Calculated properties

| Formula | Space group | Case | Method | Remark | Result | measured |
|---|---|---|---|---|---|---|
| δ-NiIn | Pm-3m | - | r²SCAN | - | ΔEf -0.12 eV per atom | NiIn (P6/mmm): formation enthalpy -47.35 kJ/mol, or -0.2454 eV/atom (298.15 K, experimental value quoted from Schmid) |
| zinc-blende ZnSe | F-43m | - | r2SCAN+rVV10 | - | ρ_calc 5.34 g/cc; E_hull (compound itself excluded from the hull) -494 meV atom⁻¹; E_coh 3.02 eV per atom | density 5.27 g/cm³ (Irtran 4), cohesive energy 2.58 eV per atom (heats of formation) |
| YFe6Ga6 | Immm | - | r²SCAN | - | largest atom-resolved magnetic moment 2.47 μ_B; μ0M 0.83 T; abs((N_↑ − N_↓)/(N_↑ + N_↓)) at EF 46 %; FM stabilisation energy against the most favourable competing order 8 meV per magnetic atom | YFe6Ga6 (alloy, I4/mmm): ordered moment 1.68 μB (for Fe, 15 K, neutron powder diffraction), saturation moment per atom 0.6615 μB (magnetization) |
| RhBO3 (10-14) | R-3c | - | r²SCAN | - | ionisation energy 6.33 eV | - |
| C15 ThRu2 | - | - | derived from the RPA on the volume (on r2SCAN's orbitals) | - | Th mass concentration at the RPA equilibrium volume 6.82 g/cc | - |
| Ag2Au3 (001) | P4/m | - | r²SCAN | - | surface formation energy 1.06 J m⁻² | - |
| MnTl3 (111) | P42/mnm | - | r²SCAN | - | E_vac − EF 3.68 eV | - |
| Li2MgHfO4 | I-4m2 | - | r²SCAN | - | ΔEf -2.98 eV per atom | - |
| BaW2O6 | C2/m | - | HSE | - | computed VBM–CBM gap 2.50 eV | - |
| FeIrO4 | I41md | - | r²SCAN | - | net spin moment 0.00 μB per atom | - |
| NbV2O6 | P42/mnm | - | a test of r2SCAN's magnetic order (no splitting calculated) | not an altermagnet | average altermagnetic spin splitting (HSE06) 0.000 eV | - |
| InSb3Se6 (001) | P21/m | - | r2SCAN+rVV10 | - | surface formation energy 0.21 J m⁻² | - |
| ScIrO4 | P21/c | - | r²SCAN | - | ΔEf -2.06 eV per atom | - |
| NaCl | P63/mmc | - | r²SCAN | - | bulk modulus 21 GPa | NaCl (rocksalt, Fm-3m): bulk modulus 25 GPa (adiabatic) |
| ScV2O6 | Cm | - | r2SCAN+U+rVV10 | - | ΔEf -2.78 eV per atom | - |
| Cr2Rh3 | Cmcm | - | r²SCAN | - | largest atom-resolved magnetic moment 2.68 μ_B; μ0M 0.00 T; abs((N_↑ − N_↓)/(N_↑ + N_↓)) at EF 0.00 %; FM stabilisation energy against the most favourable competing order -211 meV per magnetic atom | - |
| NiAsO3 | P-31m | (10-10) surface | r2SCAN+U | - | surface formation energy 0.82 J m⁻² | - |
| CaLa2S4 | I-42d | - | HSE | - | ΔEf -2.39 eV per atom | - |
| CuZnW2O8 | P-1 | - | r2SCAN+U | - | ΔEf -1.91 eV per atom | - |
| ilmenite-type TiSnO3 | R-3 | - | r2SCAN+rVV10 for the defects, against the other code's G0W0 band edges | - | Fermi-level limit for hole doping measured upward from the one-shot GW valence band top 0.73 eV; E_CBM(G0W0) − EF at the n-type doping limit 0.35 eV | - |
| Cu2GaBS4 | I-42m | - | HSE | - | computed Eg^dir 1.90 eV; computed energy gap including spin-orbit interaction 1.89 eV | - |
| γ-P3N5 | Imm2 | (001) surface | r²SCAN | may be polar | surface formation energy 1.82 J m⁻² | - |
| Li6OsN4 | P42/nmc | u: 4.2, double counting: following, bands: pbesol, kelvin: 600 | PBEsol+DMFT at 600 K with U = 4.2 eV, paramagnetic | - | paramagnetic DMFT band gap 0.0 eV; m*/m_band (DMFT) 1.19; DMFT electronic specific heat coefficient per formula unit 6.7 mJ/(mol K²); maximum persistent local magnetic moment along one axis in the paramagnetic state (DMFT) 0.29 μ_B; largest single-axis instantaneous local moment from dynamical mean-field theory 1.608 μ_B | - |
| ZrSn2Se4 | Pbam | - | r2SCANh | - | computed Eg^dir 1.41 eV; computed energy gap including spin-orbit interaction 1.35 eV; ρ_calc 5.02 g/cc; E_hull (compound itself excluded from the hull) 26 meV atom⁻¹ | - |
| As4S3 (021) | Pnma | - | r2SCAN+rVV10 | - | surface formation energy 0.17 J m⁻² | - |
| BaCdSbF | P4/nmm | - | r2SCAN+rVV10 | - | computed VBM–CBM gap 0.56 eV | - |
| Ag2BeSiTe4 | I-4 | (102) surface | r²SCAN | - | surface formation energy 0.37 J m⁻² | - |
| Fe6CoAl | P4/mmm | - | r²SCAN | - | computed VBM–CBM gap 0.00 eV | - |
| orthorhombic SiSe2 | - | - | AFQMC on cohesion (with the RPA's size correction) | - | atomisation energy per atom calculated with AFQMC 3.84 eV per atom; correlation fraction of the cohesive energy (E_coh^corr/E_coh) 45 % | SiSe2 (phase not stated): cohesive energy 3.61 eV per atom (heats of formation) |
| Li2PbF6 | P-31m | - | r²SCAN | - | ρ_calc 5.51 g/cc; E_hull (compound itself excluded from the hull) -69 meV atom⁻¹; E_coh 3.89 eV per atom | - |
| Ru3PdGa4 | Pmmm | - | r²SCAN | - | ρ_calc 10.45 g/cc; E_hull (compound itself excluded from the hull) 3 meV atom⁻¹; E_coh 4.73 eV per atom; total DOS at the Fermi energy 0.31 per eV per atom | - |
| rutile TaO2 | P42/mnm | - | r²SCAN | - | ΔEf -2.81 eV per atom | - |